Calculated properties

* triclinic Lu2B4O9 in P-1, no. 2: r2SCAN+rVV10 formation energy -3.12 eV per atom
* orthorhombic ScSe3 in Cmcm, no. 63: optB86b-vdW sliding barrier ΔE_slide 2.71 meV/Å², interlayer sliding barrier (at the harder gap if there are two) 2.71 meV/Å²
* orthorhombic ZnCu3Ti in Cmcm, no. 63, (151)-oriented surface: r2SCAN WF 4.33 eV
* La2Te in I4/mmm, (112) surface: r2SCAN+rVV10 surface energy γ 0.88 J/m2
* orthorhombic InAc2Te in Cmcm, no. 63: r2SCAN formation energy -1.20 eV per atom
* TaRh4Zn3 in P4/mmm: r2SCAN average volume per atom 13.9 A^3/atom
* rhombohedral NbTa6 in R-3, no. 148, (21-31)-oriented surface: r2SCAN+rVV10 WF 4.91 eV
* orthorhombic TeSeO4 in Ima2, no. 46, manganese on the selenium site: the study of a defect (r2SCAN, against HSE06's band edges) ΔHf of the defect at EF = E_VBM + Eg/2 in its most favorable growth limit 1.93 eV
* orthorhombic FeBiSr2Se5 in Pnma, no. 62: r2SCAN+rVV10 largest atomic magnetic moment 3.46 μB, magnetisation μ0M 0.00 T, energy gain of the FM state over the most stable alternative spin configuration -40 meV per magnetic atom
* tetragonal CrLaAsO in P4/nmm, no. 129: r2SCAN formation energy -2.03 eV per atom
* orthorhombic Ti2PbBaO6 in Amm2, no. 38: HSE06 calculated smallest direct gap 3.19 eV, calculated Eg^SOC 3.17 eV
* orthorhombic ordered In0.5Al0.5N in Pna2_1, no. 33: HSE06 net magnetization 0.00 μB/atom
* cubic Bi12Ir4Sr in Im-3, no. 204: r2SCAN+rVV10 net magnetization 0.00 μB/atom
* tetragonal Bi2AgLa in P4/nmm, no. 129: r2SCAN+rVV10 modulus of rigidity 28 GPa, modulus of elasticity in tension 74 GPa
* ErPdSn in P-62m, (10-11) surface: r2SCAN surface energy γ 1.27 J/m2
* tetragonal Rh4KGe6 in I-42m, no. 121: r2SCAN bulk modulus B0 127 GPa
* cubic TiSrO3 in Pm-3m, no. 221, neutral missing oxygen atom: r2SCAN change in net spin moment caused by a single vacancy 0.00 μB
* Ti3SnO in Pm-3m: r2SCAN formation energy -1.27 eV per atom
* tetragonal Pd5Ca2P2 in P4/mmm, no. 123: r2SCAN formation energy -0.86 eV per atom
* trigonal SnInS3 in P-31m, no. 162: r2SCAN+rVV10 calculated VBM–CBM gap 0.58 eV
* orthorhombic Y3CsO5 in Pnma, no. 62: r2SCAN+rVV10 density 5.09 g/cc, decomposition energy (negative if stable) 23 meV/atom, cohesion energy 6.59 eV per atom
* hexagonal Y3GeN2 in P6_3/mmc, no. 194: LDA bulk modulus B0 133 GPa
* Ti3Mn2Rh in P-3m1: r2SCAN bulk modulus B0 160 GPa
* orthorhombic In5AgS8 in Pmma, no. 51: HSE06 calculated VBM–CBM gap 1.52 eV; vs measured: In5AgS8 (alloy, Fd-3m): band gap = 1.79 eV (300 K, optical absorption edge)
* Re2B3 in P63/mmc: r2SCAN density 13.90 g/cc, decomposition energy (negative if stable) 14 meV/atom, cohesion energy 7.14 eV per atom, DOS(EF) 0.31 per eV per atom
* monoclinic GaLaTe2 in P2_1/m, no. 11, (011)-oriented surface: r2SCAN surface energy γ 0.39 J/m2
* orthorhombic RhTaSi in Pnma, no. 62: r2SCAN formation energy -0.89 eV per atom
* orthorhombic Ag2LiNaGe2 in Imm2, no. 44: r2SCAN net magnetization 0.00 μB/atom
* hexagonal SrBi2O7B2 in P6_3/m, no. 176: r2SCAN formation energy -2.24 eV per atom
* monoclinic Tl2Zr4S in C2/m, no. 12: r2SCAN bulk modulus B0 111 GPa
* orthorhombic Al4Au4La3 in Immm, no. 71: r2SCAN density 8.62 g/cc, decomposition energy (negative if stable) 9 meV/atom, cohesion energy 4.43 eV per atom, DOS(EF) 0.64 per eV per atom
* monoclinic ordered Mg1.5Zn0.5Au3 in P2_1/m, no. 11, (010)-oriented surface: r2SCAN (remark: on (010), next to Au) H2 dissociated-state energy with the fragments next to each other (r2SCAN meta-GGA) 0.11 eV